First-principles data

Formula  Symmetry  System  Theory  Result  experimental value
Fe15Co  Pm-3m  -  GGA-PBEsol  a 5.594 angstrom; calculated density 8.503 g cm⁻³; average nearest-neighbor distance ⟨d_NN⟩ 2.421 angstrom; minimum distance from Fe to its nearest neighbors 2.420 angstrom; distance from iron to the furthest atom in its first coordination sphere 2.425 angstrom  -
Ba2CdAs2  Cmc2_1  -  GGA-PBEsol  a 4.555 angstrom; unit cell dimension b 17.18 angstrom; cell length c 8.032 angstrom; calculated density 5.674 g cm⁻³; average nearest-neighbor distance ⟨d_NN⟩ 2.928 angstrom  a = 4.592, b = 17.405, c = 8.053 Å (single crystal, single-crystal X-ray diffraction, on the paper's own axes)
ordered PdTe0.5Se1.5  P2_1  uniaxial strain ε = +0.5% along [001]  GGA-PBEsol  a 6.246 angstrom; unit cell dimension b 6.239 angstrom; cell length c 6.297 angstrom; calculated density 7.816 g cm⁻³; average nearest-neighbor distance ⟨d_NN⟩ 2.565 angstrom; minimum distance from Se to its nearest neighbors 2.546 angstrom  -
α-Ga  -  under an applied pressure of 8 GPa  GGA-PBE  a 4.373 angstrom; unit cell dimension b 7.482 angstrom; cell length c 4.402 angstrom; calculated density 6.431 g cm⁻³; average nearest-neighbor distance ⟨d_NN⟩ 2.432 angstrom; minimum distance from Ga to its nearest neighbors 2.432 angstrom  Ga (Cmce): a = 4.521, b = 7.662, c = 4.527 Å (293 K, on the paper's own axes); Ga (complex, Cmce) at ambient pressure: density = 5.91 g/cm³ (298 K)